Calculated properties

GeSc2Se2Te2 in Imm2 was studied in PET-OMAD-S (machine-learned potential) (remark: without LO-TO splitting), where its top optical phonon equals 238 cm-1.
Within PET-OMat-S (machine-learned potential), quartz (silica) in P3121 ((0001)-plane biaxial strain: -1.5%, cell clamped out of plane) (remark: without LO-TO splitting) is found to have a top optical phonon of 1133 cm-1. In the lab, unstrained SiO2 (P3221) shows a highest zone-centre phonon of 1157 cm⁻¹ (1.5 K, infrared reflectivity fit).
SnSi3CGe3 in R3m was studied in GFN1-xTB (tight binding) (remark: without LO-TO splitting), where its top optical phonon equals 497 cm-1.
Within PET-OMat-S (machine-learned potential), ZrTiN2 in P4/mmm (ε = +1% along [001], all other strain components zero) (remark: without LO-TO splitting) is found to have a top optical phonon of 533 cm-1.
Rb2SbNbO6 in Fm-3m was studied in PET-OMAD-S (machine-learned potential) (remark: without LO-TO splitting), where its top optical phonon equals 775 cm-1.
PdFe2 in Immm was studied in PET-OMat-S (machine-learned potential) (remark: doubtful: it relaxed to a cell whose proportions differ from the given one's by over 8%; without LO-TO splitting), where its top optical phonon equals 257 cm-1.
Sn2ZrTiO6 in Pmm2 was studied in GGA-PBEsol (remark: without LO-TO splitting), where its top optical phonon equals 752 cm-1.
Within SevenNet-l3i5 (machine-learned potential), Hf3ZrSe8 in I-42m (remark: without LO-TO splitting) is found to have a top optical phonon of 220 cm-1.
Ni4TiSiO8 in F-43m (using the Ni4TiGeO8 cell parameters) was studied in rigid-ion Morse (force field) (remark: without LO-TO splitting), where its top optical phonon equals 847 cm-1.
NiAs-type nickel(II) sulfide (+1.2% (0001) biaxial strain) was studied in PET-OMat-S (machine-learned potential) (remark: without LO-TO splitting), where its top optical phonon equals 272 cm-1. As measured, unstrained NiS (R3m) has a highest zone-centre phonon of 370 cm⁻¹ (Raman).
Within MACE-MPA-0 (machine-learned potential), ScLuO3 in P-3m1 (remark: without LO-TO splitting) is found to have a top optical phonon of 583 cm-1.
TaNbS5 in Cm was studied in MACE-MPA-0 (machine-learned potential) (remark: without LO-TO splitting), where its top optical phonon equals 468 cm-1.
Within PET-OMAD-S (machine-learned potential), HfSc3 in P-6m2 (remark: without LO-TO splitting) is found to have a top optical phonon of 174 cm-1.
CuCd in Pm-3m ((001)-plane biaxial strain: +1.5%, cell clamped out of plane) was studied in optB88-vdW (remark: without LO-TO splitting), where its top optical phonon equals 139 cm-1.
Re3MoO12 in Im-3m was studied in MACE-MPA-0 (machine-learned potential) (remark: without LO-TO splitting), where its top optical phonon equals 849 cm-1.
Within PBE+D3(BJ), 1T-NbSe2 in P-3m1 (-3% biaxial strain in the (0001) plane) (remark: without LO-TO splitting) is found to have a top optical phonon of 322 cm-1.